DFT results

| formula | space group | case | functional | remark | polycrystalline P-wave velocity [km/s] | v_t (polycrystal) [km/s] | elastic-constant Debye temperature T_D [K] | experimental value |
|---|---|---|---|---|---|---|---|---|
| Al3GaN3P | Cm | - | PET-MAD-S 1.6 (machine-learned potential) | - | 8.700 | 4.920 | 699.0 | - |
| Ca6HfS8 | Fm-3m | - | MACE-MPA-0 (machine-learned potential) | - | 5.561 | 3.282 | 373.1 | - |
| HfFe5 | F-43m | - | LDA | - | 5.579 | 2.961 | 430.6 | - |
| Co5CuIn6 | Cmmm | - | PBEsol | - | 4.617 | 2.298 | 312.4 | - |
| Sc2PdZn | Fm-3m | - | PET-MAD-S 1.6 (machine-learned potential) | - | 4.849 | 2.546 | 323.1 | - |
| PtTi7 | Fm-3m | - | EAM (force field) | - | 4.897 | 2.264 | 293.1 | - |
| Cu4P6N12O | I-43m | - | PET-OMat-S (machine-learned potential) | - | 7.342 | 3.686 | 548.9 | - |
| Ni7Ag | Fm-3m | - | PET-OMat-S (machine-learned potential) | - | 5.604 | 2.942 | 432.6 | - |
| LaFe2Pb | P63/mmc | - | LDA | - | 3.607 | 1.683 | 206.3 | - |
| C15 ZrMo2 | Fd-3m | - | MACE-MPA-0 (machine-learned potential) | - | 5.403 | 2.694 | 341.3 | longitudinal speed of sound 5733 m/s, or 5.733 km/s (C15 Laves, polycrystal, sample with 5% Mo, 0.7% porosity, ultrasonic pulse-echo), transverse speed of sound 2.76 km/s (on a polycrystal) |
| BeCu3O4 | P-43m | - | SevenNet-0 (machine-learned potential) | doubtful: the cell is unstable against strain in DFT | 5.845 | 2.367 | 366.9 | - |
| Cr6InP | Pm-3 | on the lattice of Cr6AlP | SevenNet-l3i5 (machine-learned potential) | - | 7.783 | 3.171 | 472.6 | - |
| ScSb | P63/mmc | started as NiAs type | r²SCAN | - | 4.913 | 2.862 | 319.1 | - |
| KAgO2 | C2/m | - | PBEsol | - | 3.966 | 1.965 | 259.3 | - |
| WC-type vanadium monocarbide | - | - | PBEsol | - | 9.213 | 5.106 | 813.1 | - |
| Cr2TaNbC4 | P2/m | - | PBEsol | - | 7.677 | 4.501 | 695.7 | - |
| SrGeH6 | Fm-3m | - | SevenNet-0 (machine-learned potential) | - | 3.540 | 1.817 | 234.9 | - |
| WNi4Al | F-43m | - | MACE-MPA-0 (machine-learned potential) | - | 5.580 | 2.784 | 406.3 | - |
| Ca8Rh | Fm-3m | - | PBEsol | - | 3.857 | 2.049 | 204.4 | - |
| NbCoCu4 | F-43m | - | PET-OMat-S (machine-learned potential) | - | 5.272 | 2.654 | 380.5 | - |
| SrPtGa | P213 | - | PET-OMat-S (machine-learned potential) | - | 3.123 | 1.322 | 150.8 | - |
| TiFePt2 | I4/mmm | - | r²SCAN | - | 5.052 | 2.755 | 375.6 | - |
| half-Heusler LiInSi | - | - | MACE-MPA-0 (machine-learned potential) | - | 4.649 | 2.583 | 313.6 | - |
| Rh7Li | Fm-3m | - | PET-OMat-S (machine-learned potential) | - | 5.786 | 3.265 | 451.2 | - |
| Pt | Fm-3m | - | CHGNet 0.3.0 (machine-learned potential) | - | 3.640 | 1.153 | 156.1 | longitudinal speed of sound 3.96 km/s (298 K), transverse speed of sound 1.67 km/s (298 K), Debye temperature 240 K (calorimetric, low-temperature limit) |
| Sr2CdSeO6 | Fm-3m | - | BEEF-vdW | - | 5.586 | 2.940 | 411.4 | - |
| LaNi4Ag | F-43m | using the LaPt4Ag cell parameters | PET-OMat-S (machine-learned potential) | - | 2.160 | 0.977 | 123.2 | - |
| Cs2NpBr6 | Fm-3m | - | r²SCAN | not the ground state; doubtful | 2.000 | 1.103 | 108.2 | - |
| A15 Mo3Ge | Pm-3n | - | MACE-MPA-0 (machine-learned potential) | - | 6.357 | 3.111 | 418.8 | Debye temperature 510 K (polycrystal, calorimetric, low-temperature specific heat) |
| TiRhCoGa | F-43m | - | SevenNet-0 (machine-learned potential) | not the ground state | 4.839 | 1.455 | 206.4 | - |
| Ir7Hg | Fm-3m | - | PBEsol | - | 5.051 | 2.744 | 372.1 | - |
| L12 PdCu3 | Pm-3m | - | EAM (force field) | - | 4.123 | 1.802 | 259.9 | PdCu3 (disordered fcc (A1), Fm-3m): Debye temperature 323 K (calorimetric) |